Q: What does HSE give for monoclinic C4 Ta1 Ti1 W2 (#10) (remark: doubtful: it includes the strain energy of another functional's geometry)?
A: The ΔHf is -0.37 eV/atom.

Task: estimate the HSE result for monoclinic P3 W2 (#12).
Answer: DOS near EF (about ±0.2 eV) 0.228 states/eV per atom

Q: What does rev-vdW-DF2 give for monoclinic Cr1 Mn2 Se6 (#12)?
A: The magnetic moment is 0.89 μ_B/atom.

Q: What does GGA-PBEsol give for triclinic Al1 Au1 Se4 Sn1 (#1)?
A: The ρ is 6.158 g/cm^3, the average nearest-neighbor distance ⟨dNN⟩ is 2.452 Å, the a is 6.826 Å, the lattice parameter b is 6.953 Å and the unit-cell edge length c is 12.58 Å.

Task: estimate the GGA-PBEsol result for rhombohedral Al5 As7 Ga1 In1 (#160).
Answer: CBM effective mass 0.08 mₑ

Q: What does HSE06+D3 give for Sn6H16O4P2 (P-1)?
A: The theoretical smallest valence-to-conduction band gap at the same k-point is 3.716 eV and the reciprocal of the direction-averaged inverse hole effective mass is 1.349 mₑ.

Task: estimate the SCAN result for orthorhombic Cs2 Si1 Zn1 (#63) (remark: doubtful: it includes the strain energy of another functional's geometry).
Answer: ΔHf -0.07 eV/atom

Task: estimate the r²SCAN result for tetragonal Al2 Co1 Ni1 (#139).
Answer: DOS near EF (about ±0.2 eV) 0.664 states/eV per atom

Q: What does GGA-PBEsol give for cubic Ba1 Hf2 O6 Pb1 (#225)?
A: The ΔHf is -3.04 eV/atom.

Q: What does r²SCAN+SOC give for orthorhombic As1 La2 Se1 (#59)?
A: The theoretical electronic band gap is 0.00 eV.

Q: What does MACE-MPA-0 (machine-learned potential) give for tetragonal Mo1 N5 Ti4 (#139)?
A: The V/N is 9.7 Å³/atom.

Q: What does mBEEF give for orthorhombic Al2 Se5 Sr2 (#46)?
A: The theoretical electronic band gap is 0.82 eV.

Task: estimate the PET-OMat-S (machine-learned potential) result for hexagonal Hf3 Sn1 (#194).
Answer: ΔHf -0.23 eV/atom

Q: What does r²SCAN give for La4Au3Ga (Pmm2)?
A: The ρ is 9.055 g/cm^3, the average nearest-neighbor distance ⟨dNN⟩ is 3.114 Å, the a is 4.095 Å, the lattice parameter b is 4.712 Å, the unit-cell edge length c is 11.56 Å and the ⟨d⟩ from the Ga site to its 9 NNs is 3.166 Å.

Q: What does r²SCAN give for fluorite HfO2 (remark: without LO-TO splitting)?
A: The highest optical phonon frequency at Γ is 601 1/cm.
Experiment gives HfO2 (P21/c) a highest zone-centre phonon of 773 cm⁻¹ (Raman scattering).

Q: What does HSEsol give for orthorhombic Se8 V1 W3 (#25) (ε_biax = -1.5% in the (010) plane)?
A: The theoretical electronic band gap is 0.00 eV.